First-principles data

Q: What does PBEsol+D3(BJ) give for AlTe in R3m (at 4 GPa)?
A: The V/N is 26.3 A^3/atom.

Task: estimate the HSE06 result for orthorhombic HfTi2Ru3Al6 in Imm2, #44.
Answer: V/N 14.6 A^3/atom

Q: What does PBEsol give for Mg3Te2Se in Immm?
A: The V/N is 23.9 A^3/atom.

Task: estimate the PBEsol result for Nb2Ni3Co in R-3m (at 5 GPa).
Answer: V/N 12.2 A^3/atom

Task: estimate the r2SCAN+D3(BJ)-ATM result for sinoite (disilicon dinitride oxide) (+1.6% (100) biaxial strain).
Answer: V/N 12.1 A^3/atom
As measured, unstrained Si2N2O (Cmc21) has a volume of 11.76 Å³/atom (diffraction).

Task: estimate the HISS result for orthorhombic AgCu5 in Cmmm, #65.
Answer: V/N 13.0 A^3/atom

Task: estimate the WC result for tetragonal K2Cd2F4BrCl in I4mm, #107.
Answer: V/N 21.8 A^3/atom

Q: What does r2SCAN+rVV10 give for triclinic Ca2Si3GeO10 in P-1, #2?
A: The V/N is 10.3 A^3/atom.

Task: estimate the LAK result for tetragonal BaMgGa in P4/nmm, #129.
Answer: V/N 31.7 A^3/atom

Task: estimate the rev-vdW-DF2 result for orthorhombic BaCu2GeSe4 in I222, #23.
Answer: V/N 26.5 A^3/atom

Task: estimate the SCAN result for tetragonal AlNbO4 (aluminum orthoniobate) in I-4m2, #119 (-2% (001) biaxial strain).
Answer: V/N 11.2 A^3/atom

Q: What does PBEsol give for tetragonal SrRuGa3 in I4mm, #107?
A: The V/N is 19.9 A^3/atom.

Task: estimate the PET-MAD-S 1.6 (machine-learned potential) result for rhombohedral Na2TaBiO6 in R3, #146 (at 2 gigapascals).
Answer: V/N 12.2 A^3/atom

Q: What does PET-OMat-S (machine-learned potential) give for Pd5InSb in P4/mmm?
A: The V/N is 17.8 A^3/atom.

Task: estimate the r2SCAN+rVV10 result for trigonal CaInVF6 in P312, #149 ([0001] axis strained uniaxially by -0.75%).
Answer: V/N 17.1 A^3/atom

Q: What does PBEsol give for orthorhombic K2AuAs in Cmcm, #63?
A: The V/N is 28.7 A^3/atom.

Task: estimate the HSE06 result for rock-salt TaC in Fm-3m.
Answer: V/N 11.0 A^3/atom
Measurements on it find a volume of 11.04 Å³/atom (diffraction).

Q: What does HSE06 give for orthorhombic ZrNb2Si6 in C222, #21?
A: The V/N is 15.0 A^3/atom.

Task: estimate the PET-OMat-S (machine-learned potential) result for rhombohedral CaHfO3 (calcium hafnium oxide) in R-3, #148.
Answer: V/N 13.8 A^3/atom

Q: What does PBEsol give for rhombohedral SrHfO3 (strontium hafnium oxide) in R-3, #148 (-1% (0001) biaxial strain)?
A: The V/N is 14.4 A^3/atom.

Task: estimate the PET-OMat-S (machine-learned potential) result for triclinic BaCu2GeS3Se in P1, #1 (-1% (100) biaxial strain) (remark: doubtful: this method may have relaxed the cell to another structure than the given one).
Answer: V/N 24.1 A^3/atom

Task: estimate the HSE06 result for antiperovskite La3InO in Pm-3m, #221.
Answer: V/N 26.2 A^3/atom

Q: What does PBEsol give for tetragonal Sr2GeO4 (strontium orthogermanate) in I4/mmm, #139?
A: The V/N is 12.9 A^3/atom.

Q: What does HSE06 give for cubic HfIrPdIn in F-43m, #216?
A: The V/N is 17.3 A^3/atom.